crystal  space group  case  experiment  method  remark  result
Sn4CdSe5  I4/m, no. 87  external pressure of 1.5 GPa  -  DFT-r2SCAN  -  a 9.340 angstrom; length of lattice vector c 5.938 angstrom; crystal density 6.297 g/cm³; mean nearest-neighbour (NN) spacing 2.873 angstrom; shortest bond length from Cd to its first coordination sphere 2.839 angstrom; first-shell Cd bond distance (max.) 2.969 angstrom
Zn3BeSSe3  Cm, no. 8  -  -  DFT-PBEsol  -  ΔH_f -0.72 eV per atom
Ge3SeSTe  C2/c, no. 15  -  -  SevenNet-0 (machine-learned potential)  -  cell volume per atom 23.7 A^3/atom
NaLaSrSTe2  Cmcm, no. 63  cell parameters taken from SrLaAgSTe2  -  BLYP  -  theoretical bandgap energy 1.09 eV
SnWTe4  Cm, no. 8  -  -  DFT-r2SCAN  -  density of electronic states g(E) within roughly 0.2 eV on either side of the Fermi level 0.483 states/eV per atom
Al3Ga2PdLi3  P-62m, no. 189  -  -  DFT-r2SCAN  -  arithmetic mean of the Voigt and Reuss shear moduli 38.43 GPa; Young's modulus (Voigt–Reuss–Hill average) 97.74 GPa; C11 148.3 GPa; C12 38.38 GPa; C13 38.78 GPa; C33 116.9 GPa
Fe4USi4  I4/m, no. 87  -  -  PBEsol+SOC  not the ground state; doubtful  net spin moment 0.14 μ_B/atom
GaIn7Se5S3  P3m1, no. 156  external pressure of 1.5 GPa  -  HSE06+D3  -  cell volume per atom 26.7 A^3/atom
Zn2HgCdTe4  Cm, no. 8  biaxial ε_∥ = -0.5%, (001) plane  -  DFT-r2SCAN  -  cell volume per atom 31.7 A^3/atom
C10H14O4Pt  P-1, no. 2  external pressure of 4 GPa  C10H14O4Pt (P-1): a = 5.724, b = 7.075, c = 7.942 Å (single crystal, 200 K, single-crystal X-ray diffraction, on the paper's own axes)  HSE06+D3  -  a 5.244 angstrom; lattice constant b 6.772 angstrom; length of lattice vector c 7.563 angstrom; crystal density 2.889 g/cm³; mean nearest-neighbour (NN) spacing 1.168 angstrom; shortest bond length from Pt to its first coordination sphere 1.971 angstrom
PbMgP2  I-42d, no. 122  -  -  GAM  -  photon energy at which the absorption coefficient reaches 10 μm⁻¹ 1.464 eV; reflectance at 589 nm 35.07 %; RI at 589 nm 3.151; extinction coefficient k at 589 nm 1.477; RI at 193 nm 1.525; extinction coefficient k at 193 nm 2.151
Ti8Sr5Ba3O24  P4/mmm, no. 123  biaxial ε_∥ = +3%, (110) plane  -  DFT-r2SCAN  doubtful  strain energy E_s 22.73 meV per atom
Sc2Mg3Ge  Pm  on the lattice of Sc2Pb3Ge  -  DFT-HSE06  -  theoretical bandgap energy 0.00 eV
Ga2ZnIr2Co2Fe  P4mm, no. 99  -  -  optB88-vdW  -  theoretical bandgap energy 0.00 eV
Mg3CdS4  Pmm2, no. 25  -  -  DFT-HSE06  -  ΔH_f -1.34 eV per atom
SrBa3Ge2O6  P-3m1, no. 164  -  -  DFT (LDA)  doubtful: it includes the strain energy of another functional's geometry  ΔH_f -2.69 eV per atom